PBE+D3(BJ) run on CdCl2 (cadmium chloride) (R-3m), ε_[11-20] = +1%, uniaxial finished: lattice constant c = 17.41 Å, mass density = 4.044 g/cm³, average nearest-neighbor distance = 2.647 Å, distance from chlorine to the closest atom in its first coordination shell = 2.647 Å, maximum first-shell bond length around chlorine = 2.663 Å, mean lateral strain ε_lat = -0.336 %; vs experiment: unstrained CdCl2 (C19, R-3m): density = 4.047 g/cm³; unstrained CdCl2 (CdCl2 type, R-3m): c = 17.457 Å
DFT (LDA) run on WZr2HfF12 (R-3m), ε_[1-100] = -0.75%, uniaxial finished: lattice constant c = 24.02 Å, mass density = 4.878 g/cm³, average nearest-neighbor distance = 2.016 Å, distance from tungsten to the closest atom in its first coordination shell = 2.015 Å, maximum first-shell bond length around tungsten = 2.018 Å, mean lateral strain ε_lat = 0.421 %
DFT-PBEsol run on Ba2AlTaO6 (barium aluminum tantalate) (P4/mmm), ε_biax = +1% in the (100) plane finished: lattice constant c = 8.077 Å, mass density = 7.417 g/cm³, average nearest-neighbor distance = 2.133 Å, distance from tantalum to the closest atom in its first coordination shell = 1.980 Å, maximum first-shell bond length around tantalum = 2.019 Å, εzz (z normal to the (100) plane) = -0.612 %
DFT-PBEsol run on CdZrO3 (cadmium zirconate) (R3c), ε_biax = +1% in the (10-10) plane finished: lattice constant c = 14.65 Å, mass density = 6.409 g/cm³, average nearest-neighbor distance = 2.093 Å, distance from zirconium to the closest atom in its first coordination shell = 2.057 Å, maximum first-shell bond length around zirconium = 2.178 Å, εzz (z normal to the (10-10) plane) = -0.949 %
PBE+D3(BJ) run on Pb2Zn3P2O2 (I4/mmm), -2.4% uniaxial strain along [100] finished: lattice constant c = 18.18 Å, mass density = 7.952 g/cm³, average nearest-neighbor distance = 2.332 Å, distance from lead to the closest atom in its first coordination shell = 2.584 Å, maximum first-shell bond length around lead = 2.636 Å, mean lateral strain ε_lat = 0.922 %
DFT-PBEsol run on TiSnBa2O6 (P4/mmm), ε_[100] = -0.5%, uniaxial finished: lattice constant c = 8.108 Å, mass density = 6.676 g/cm³, average nearest-neighbor distance = 2.163 Å, distance from oxygen to the closest atom in its first coordination shell = 1.949 Å, maximum first-shell bond length around oxygen = 2.105 Å, mean lateral strain ε_lat = 0.125 %
DFT-PBEsol run on AlScLa2O6 (I4/m), ε_[100] = -1%, uniaxial finished: lattice constant c = 7.871 Å, mass density = 6.277 g/cm³, average nearest-neighbor distance = 2.028 Å, distance from aluminum to the closest atom in its first coordination shell = 1.890 Å, maximum first-shell bond length around aluminum = 1.912 Å, mean lateral strain ε_lat = 0.252 %
DFT-PBEsol run on tetragonal SiS2 (I-42d), -4.5% uniaxial strain along [100] finished: lattice constant c = 8.937 Å, mass density = 2.422 g/cm³, average nearest-neighbor distance = 2.139 Å, distance from silicon to the closest atom in its first coordination shell = 2.137 Å, maximum first-shell bond length around silicon = 2.142 Å, mean lateral strain ε_lat = 0.858 %; vs experiment: unstrained SiS2 (I-42d): a = 5.42, c = 8.718 Å (X-ray diffraction); unstrained SiS2 (orthorhombic, Ibam): density = 2.02 g/cm³
DFT-PBE run on Mn2Nb (P63/mmc), ε_[11-20] = -1%, uniaxial finished: lattice constant c = 7.911 Å, mass density = 8.549 g/cm³, average nearest-neighbor distance = 2.500 Å, distance from manganese to the closest atom in its first coordination shell = 2.309 Å, maximum first-shell bond length around manganese = 2.472 Å, mean lateral strain ε_lat = 0.368 %; vs experiment: unstrained Mn2Nb (C14, P63/mmc): a = 4.88, c = 7.98 Å
DFT-PBE run on AlCuPt2 (P4/mmm), ε_biax = -1% in the (100) plane finished: lattice constant c = 3.496 Å, mass density = 14.28 g/cm³, average nearest-neighbor distance = 2.641 Å, distance from aluminum to the closest atom in its first coordination shell = 2.641 Å, maximum first-shell bond length around aluminum = 2.827 Å, εzz (z normal to the (100) plane) = 1.009 %
DFT-PBEsol run on MoReO6 (P4/mmm), ε_[100] = -2%, uniaxial finished: lattice constant c = 7.553 Å, mass density = 5.977 g/cm³, average nearest-neighbor distance = 1.856 Å, distance from molybdenum to the closest atom in its first coordination shell = 1.845 Å, maximum first-shell bond length around molybdenum = 1.926 Å, mean lateral strain ε_lat = 0.156 %
DFT-PBE run on ordered CdS0.5Se0.5 (P-4m2), ε_[100] = +2%, uniaxial finished: lattice constant c = 5.978 Å, mass density = 4.969 g/cm³, average nearest-neighbor distance = 2.610 Å, distance from cadmium to the closest atom in its first coordination shell = 2.587 Å, maximum first-shell bond length around cadmium = 2.678 Å, mean lateral strain ε_lat = -0.698 %
DFT-PBE run on NiCo5Ti4 (P4/mmm), ε_[100] = +1.6%, uniaxial finished: lattice constant c = 14.05 Å, mass density = 7.097 g/cm³, average nearest-neighbor distance = 2.530 Å, distance from cobalt to the closest atom in its first coordination shell = 2.476 Å, maximum first-shell bond length around cobalt = 3.050 Å, mean lateral strain ε_lat = -0.641 %
PBE+D3(BJ) run on WTaSe4 (P-6m2), ε_[11-20] = -1%, uniaxial finished: lattice constant c = 12.71 Å, mass density = 9.204 g/cm³, average nearest-neighbor distance = 2.560 Å, distance from selenium to the closest atom in its first coordination shell = 2.544 Å, maximum first-shell bond length around selenium = 2.584 Å, mean lateral strain ε_lat = 0.182 %; vs experiment: unstrained W0.50Ta0.50Se2 (alloy, CdCl2 type, R-3m): density = 8.999 g/cm³ (powder, X-ray density)
DFT-PBE run on CuPt-ordered GaP0.5As0.5 (R3m), ε_[11-20] = +0.5%, uniaxial finished: lattice constant c = 19.48 Å, mass density = 4.567 g/cm³, average nearest-neighbor distance = 2.411 Å, distance from phosphorus to the closest atom in its first coordination shell = 2.386 Å, maximum first-shell bond length around phosphorus = 2.423 Å
rev-vdW-DF2 run on ZnO (P4/mmm), -2% biaxial strain in the (001) plane (remark: doubtful) finished: lattice constant c = 3.557 Å, εzz (z normal to the (001) plane) = -0.372 %
DFT-PBEsol run on hexagonal yttria (P-3m1), ε_biax = +1% in the (10-10) plane finished: lattice constant c = 5.841 Å, mass density = 5.614 g/cm³, average nearest-neighbor distance = 2.249 Å, distance from oxygen to the closest atom in its first coordination shell = 2.186 Å, maximum first-shell bond length around oxygen = 2.581 Å, εzz (z normal to the (10-10) plane) = -1.159 %; vs experiment: unstrained Y2O3 (bixbyite, Ia-3): density = 5.06 g/cm³ (single crystal)
DFT-PBE run on HgSbS2 (R-3m) (remark: doubtful) finished: lattice constant c = 20.45 Å
DFT-PBEsol run on Ga3PAs2 (P63mc), ε_biax = +1.6% in the (10-10) plane finished: lattice constant c = 19.79 Å, mass density = 4.844 g/cm³, average nearest-neighbor distance = 2.415 Å, distance from phosphorus to the closest atom in its first coordination shell = 2.394 Å, maximum first-shell bond length around phosphorus = 2.415 Å, εzz (z normal to the (10-10) plane) = -0.895 %
DFT-PBE run on Ba2OTe (R-3m), ε_biax = +1.5% in the (11-20) plane finished: lattice constant c = 22.82 Å, mass density = 5.516 g/cm³, average nearest-neighbor distance = 3.011 Å, distance from tellurium to the closest atom in its first coordination shell = 3.384 Å, maximum first-shell bond length around tellurium = 3.428 Å, εzz (z normal to the (11-20) plane) = -2.006 %
DFT-PBE run on CsNbF6 (cesium hexafluoroniobate) (R-3) (remark: doubtful) finished: lattice constant c = 8.459 Å; vs experiment: a = 7.866, c = 8.162 Å (diffraction structure determination)
DFT-PBEsol run on Ga5BAs6 (P3m1), ε_biax = -1.5% in the (10-10) plane finished: lattice constant c = 19.01 Å, mass density = 5.315 g/cm³, average nearest-neighbor distance = 2.345 Å, distance from boron to the closest atom in its first coordination shell = 2.051 Å, maximum first-shell bond length around boron = 2.051 Å, εzz (z normal to the (10-10) plane) = 1.087 %
DFT-PBE run on IrCuBaAs2 (I-4m2) (remark: doubtful) finished: lattice constant c = 12.32 Å
DFT-PBEsol run on GaPt8Sc2Sb (R3m) (remark: doubtful) finished: lattice constant c = 26.09 Å